ordered ZnGa1.25Al0.75O4(10-14) surface (#166) by r²SCAN -> specific surface energy 1.39 J m-2
Mg2VO3 (#164) by r²SCAN -> volume per atom 9.4 Å³/atom
Pb7Sb2F20 (#12) by r2SCAN+rVV10 -> G 22 GPa, Young's modulus of elasticity 60 GPa
Ag2Au (#71) by r2SCAN, from the Fermi surface -> direction-averaged plasma frequency 8.23 eV
BaS2 (P63/mmc) by HSE06+D3 -> volume per atom 32.6 Å³/atom [expt.: BaS2 (C2/c): volume 29.04 Å³/atom (diffraction)]
V2CH (#164) by r²SCAN -> net spin moment 0.00 μB per atom
Ag2CdGeO4 (#31) by r²SCAN -> heat of formation -1.04 eV per atom
Ba4Pd3Si16As4 (P-43n) by r²SCAN -> net spin moment 0.00 μB per atom
La5Mg3N7 (#194) by r2SCAN with the gap of HSE06, with independent particles -> extinction coefficient k of the film at 193 nm 1.42, Re(ñ) of the film at 193 nm 2.39
HfMo3O8 (#186) by r²SCAN -> net spin moment 0.00 μB per atom
RaBa2SrCe3ThAs8 (#12), temperature: 600, bands: hse06, carriers: holes, doping: 19 by AMSET without the carriers' screening of phonons (r2SCAN's bands fitted to HSE06's, with spin-orbit coupling) -> hole mobility at 600 K (AMSET) 8 cm2/V·s, hole drift mobility along the second-best axis at T = 600 K from AMSET 8 cm2/V·s, POP share of the total hole scattering rate at 600 K (pure crystal) 95 %, inverse hole lifetime due to polar phonons in the impurity-free crystal at 600 K 175.7 per ps, hole mobility at p = 10¹⁹ cm⁻³ and 600 K (AMSET) 8 cm2/V·s, AMSET-predicted p-type electrical conductivity at a carrier density of 10¹⁹ cm⁻³ and T = 600 K 12 S/cm
SrCuO2 (#63) by HSE06, on the structure from r2SCAN+U -> electronic dielectric constant 4.23
Co3Si4O10Cl2 (P-1) by r2SCAN+U+rVV10 -> volume per atom 12.1 Å³/atom
Sc2Os3Al (P63/mmc), (0001) surface by r²SCAN -> specific surface energy 1.96 J m-2
LiHf3N4 (#139) by r2SCAN, for the best-conducting or the mean polarisation -> lowest plasmon energy (best-conducting or mean polarization) 1.98 eV
CaVO(AsO4) (#4) by r²SCAN -> heat of formation -2.36 eV per atom
realgar (As4S4) (P21/c) by r2SCAN's bands fitted to HSE06's (with spin-orbit coupling) -> E_g used (HSE06+SOC, < 0 for band overlap) 2.53 eV
Zn5O8H8Br6 (#2) by r2SCAN+rVV10 -> net spin moment 0.00 μB per atom
Fe8Co3Cu (#123) by r²SCAN -> theoretical density 8.28 g/cm3, energy above the convex hull of competing phases 61 meV atom⁻¹, crystal binding energy relative to isolated atoms 4.68 eV per atom, electronic DOS g(E_F) 0.63 per eV per atom
ZnNiPt2O4 (#22) by r2SCAN+U -> theoretical density 9.91 g/cm3
ordered BiOI0.5Cl0.5 (#51) by r2SCAN+rVV10 -> theoretical density 7.39 g/cm3, energy above the convex hull of competing phases 15 meV atom⁻¹, crystal binding energy relative to isolated atoms 3.55 eV per atom
Mn2HF3 (#10) by r2SCAN+U -> heat of formation -2.18 eV per atom
LiBeSc2Ti4N7 (#160) by r²SCAN -> α²F-weighted log-average phonon energy from r2SCAN 32.8 meV, λ_L (clean limit, r2SCAN) 66 nm, coherence length ξ of the defect-free superconductor calculated with the r2SCAN functional 34 nm, relative width of the superconducting gap distribution on the Fermi surface (r2SCAN functional) 29 %, electron–phonon coupling constant times mean square phonon energy in r2SCAN 1217 meV²
Rb6In23Sb17 (#143) by HSE06 -> calculated E_g (direct) 0.32 eV
columbite-type nickel metavanadate by r2SCAN+U, with HSE06's ε∞ -> static dielectric constant 24.3
Ni3MnO4 (Cmmm) by r2SCAN+U -> largest atom-resolved magnetic moment 4.18 μB, magnetization 0.00 T, energy advantage of parallel spin alignment over the best alternative arrangement -96 meV per magnetic atom
Mg2ZnS3 (Cmc21) by r²SCAN -> net spin moment 0.00 μB per atom
ordered Ba0.25Ca0.75Se (#166), temperature: 300, bands: hse06, carriers: holes, doping: 19 by AMSET (r2SCAN's bands fitted to HSE06's, with spin-orbit coupling) -> hole mobility at 300 K (AMSET) 19 cm2/V·s, hole drift mobility along the second-best axis at T = 300 K from AMSET 16 cm2/V·s, POP share of the total hole scattering rate at 300 K (pure crystal) 99 %, inverse hole lifetime due to polar phonons in the impurity-free crystal at 300 K 143.3 per ps, hole mobility at p = 10¹⁹ cm⁻³ and 300 K (AMSET) 34 cm2/V·s, AMSET-predicted p-type electrical conductivity at a carrier density of 10¹⁹ cm⁻³ and T = 300 K 55 S/cm
Tb3Au5Zn6 (Immm), (013) surface by r²SCAN -> WF 3.40 eV
lead metatantalate (#15) by r²SCAN -> volume per atom 13.2 Å³/atom
delafossite CuRhO2 (#166) by r2SCAN+rVV10 -> heat of formation -0.83 eV per atom
orthorhombic Gd2TiO5(010) surface by r²SCAN -> specific surface energy 1.09 J m-2